DFT results

1. ZrScP (space group P-3m1, no. 164): r2SCAN meta-GGA net magnetization 0.11 μB/atom
2. CrTlF<sub>3</sub> (space group P3<sub>1</sub>21, no. 152): r²SCAN+U+rVV10 energy relative to competing phases 42 meV atom⁻¹
3. scandium fluoride (space group P6/mmm, no. 191): r2SCAN meta-GGA mean atomic volume 17.9 Å³ per atom; vs measured: volume = 17.69 Å³/atom (305 K, diffraction)
4. rubidium hexaiodostannate (space group P4/mnc, no. 128): r²SCAN+rVV10 net magnetization 0.00 μB/atom
5. BiB<sub>2</sub>O<sub>3</sub>F<sub>3</sub> (space group Cm, no. 8): HSE06 hybrid DFT mean atomic volume 10.9 Å³ per atom
6. BeTaGe (space group P6<sub>3</sub>/mmc, no. 194): r2SCAN meta-GGA mean atomic volume 13.4 Å³ per atom
7. ScCrH4 (space group P4/mmm): r2SCAN meta-GGA largest local moment 2.51 μB, saturation magnetization 0.74 T, magnitude of the spin polarisation P at the Fermi energy 27 %, energy by which FM order is favored over the best competing order 93 meV per magnetic atom
8. Ti<sub>4</sub>Ag<sub>8</sub>LiCl<sub>24</sub> (space group C2/m, no. 12): r²SCAN+U+rVV10 mean atomic volume 23.3 Å³ per atom
9. ZrMgAs<sub>2</sub> (space group R-3m, no. 166): the RPA on formation and cohesion (on PBEsol's orbitals) (remark: from hcp Zr and grey As) RPA formation energy -0.90 eV/atom
10. perovskite NiLiH<sub>3</sub>: the RPA on formation and cohesion (on PBE's orbitals) RPA formation energy -0.17 eV/atom, RPA atomization energy per atom 2.67 eV/atom
11. Ca<sub>2</sub>SrP<sub>2</sub> (space group P-3m1, no. 164): HSE06 hybrid DFT theoretical smallest direct band-gap energy E<sub>g</sub>,dir 2.74 eV
12. copper(I) sulfide (space group Pn-3m, no. 224): r2SCAN meta-GGA net magnetization 0.00 μB/atom